Calculated properties

When rutile OsO2 is calculated with r2SCAN meta-GGA, the magnetic moment is 0.0 μB per atom.
In experiments on MnI2 (P-3m1), the band gap is 4.4 eV (film, 1 layer, scanning tunnelling microscopy and spectroscopy). We ran r2SCAN+U+rVV10 with independent particles and HSE06's gap, where absorption reaches 1 per μm on MnI2 (No. 164) (cell and atomic positions from r²SCAN+U+rVV10) (remark: by direct transitions alone, 0.74 eV above the indirect gap) and found that its theoretical optical gap is 4.00 eV.